Computed values

PBEsol run on tungsten mononitride in P63mc, hexagonal, under biaxial strain of -1.2% in the (10-10) plane finished: average volume per atom = 11.5 A^3/atom; vs measured: unstrained WN (P-6m2): volume 10.23 Å³/atom (diffraction)
PBEsol run on vanadium dioxyfluoride in P4/mmm, tetragonal finished: average volume per atom = 12.5 A^3/atom
LDA run on cubic Laves phase LaAl2 in Fd-3m finished: density of states N(E) averaged over approximately E_F ± 0.2 eV = 0.635 states/eV per atom
SCAN run on SnGeSb4Te8, 2D sheet finished: ionization energy = 4.71 eV
MACE-MPA-0 (machine-learned potential) run on silver copper thallium sulfide AgCuTl2S4 in I-4, tetragonal finished: Voigt–Reuss–Hill shear modulus = 14.19 GPa, Hill-averaged Young's modulus = 38.71 GPa, elastic modulus C11 = 59.29 GPa, elastic modulus C12 = 42.10 GPa, elastic modulus C13 = 42.25 GPa, elastic modulus C33 = 55.62 GPa
GFN1-xTB (tight binding) run on karrooite (MgTi2O5) in Cmcm finished: reciprocal of the direction-averaged inverse hole effective mass = 0.765 m_0
BLYP run on niobium oxide arsenate in P4/nmm, tetragonal finished: calculated band-gap energy = 3.42 eV
PBE run on lithium metagermanate in Cmc21, orthorhombic, under biaxial strain of +0.5% in the (010) plane finished: electron effective mass = 0.53 m_0
GFN1-xTB (tight binding) run on Li3Ti8O16 in P-4m2, +1.5% uniaxial strain along [001] finished: average volume per atom = 8.6 A^3/atom
vdW-DF-C09 run on Sn3Ge4Si3 in Cm, +2% biaxial strain in the (11-20) plane finished: average volume per atom = 26.6 A^3/atom
r²SCAN run on Ga3Al2Sb5 in Imm2 finished: a-axis lattice constant = 4.355 Å, b-axis length = 21.77 Å, lattice parameter c = 6.153 Å, ρ = 4.965 g/cm3, ⟨d_NN⟩ = 2.661 Å
SevenNet-0+D3(BJ) (machine-learned potential) run on rhombohedral barium titanate finished: ΔE relative to P63/mmc = -9.89 meV per atom
MACE-MPA-0 (machine-learned potential) run on barium zirconium telluride Ba3Zr2Te7 in I4/mmm, tetragonal finished: elastic modulus C44 = 12.63 GPa, Poisson's ratio (Voigt–Reuss–Hill average) = 0.329, isotropic aggregate V_P = 3.374 km/s, polycrystalline transverse sound velocity = 1.705 km/s, Θ_D (elastic) = 170.1 K
HSE06 run on Au2ClBr in P3m1, trigonal finished: calculated band-gap energy = 1.00 eV
PBE run on scandium yttrium oxide ScYO3 in P63/mmc, hexagonal finished: a-axis lattice constant = 3.601 Å, lattice parameter c = 12.74 Å, ρ = 4.221 g/cm3, ⟨d_NN⟩ = 2.193 Å, shortest O–X distance (X in the first shell) = 2.079 Å, first-shell O bond distance (max.) = 2.272 Å; vs measured: ScYO3 (perovskite, Pnma): density 4.931 g/cm³ (from unit-cell volume)
SevenNet-l3i5 (machine-learned potential) run on AsNbO4 in Cmmm, orthorhombic finished: average volume per atom = 12.4 A^3/atom
PBE run on L12 MnPt3 in Pm-3m finished: average volume per atom = 15.1 A^3/atom; vs measured: volume 14.80 Å³/atom (diffraction)
PW91 run on PbBe2Ge2 in P4/nmm, +4.5% uniaxial strain along [100] (remark: doubtful: the k-mesh, or the interpolation on it, may be too coarse) finished: density of states N(E) averaged over approximately E_F ± 0.2 eV = 0.217 states/eV per atom
r²SCAN run on indium gallium sulfide InGaS2, 2D sheet, lattice fixed to that of InGaSe2 finished: ⟨d_NN⟩ = 2.483 Å, thickness excluding van der Waals radii = 4.726 Å, average of the 3 shortest interatomic distances from the S site = 2.483 Å
PBE+D3(BJ) run on aluminum phosphate in I-4, tetragonal finished: elastic modulus C33 = 66.01 GPa, elastic modulus C44 = 19.10 GPa, Poisson's ratio (Voigt–Reuss–Hill average) = 0.132, isotropic aggregate V_P = 4.771 km/s, polycrystalline transverse sound velocity = 3.107 km/s, Θ_D (elastic) = 413.6 K; vs measured: AlPO4 (α-quartz type, P3121): Poisson's ratio 0.09 (298 K, Hill average from single-crystal constants, ultrasonic pulse), longitudinal speed of sound 5.29 km/s (298 K, Hill average from single-crystal constants, ultrasonic pulse), transverse speed of sound 3.55 km/s (298 K, Hill average from single-crystal constants, ultrasonic pulse), Debye temperature 492.5 K (298 K, from elastic constants, ultrasonic pulse)
PBEsol run on In4GaAlP6 in Cm, +3% uniaxial strain along [100] finished: average volume per atom = 23.8 A^3/atom
MACE-MPA-0 (machine-learned potential) run on K2Mn2PAs in P4mm (remark: doubtful: it relaxed to a cell whose proportions differ from the given one's by over 8%) finished: average volume per atom = 26.9 A^3/atom
MACE-MPA-0 (machine-learned potential) run on rock-salt NaBr in Fm-3m finished: average volume per atom = 27.6 A^3/atom; vs measured: volume 26.65 Å³/atom (305 K, diffraction)
PBE+U run on lithium gadolinium carbide Li23Gd6C in Fm-3m, cubic finished: enthalpy of formation = 0.02 eV/atom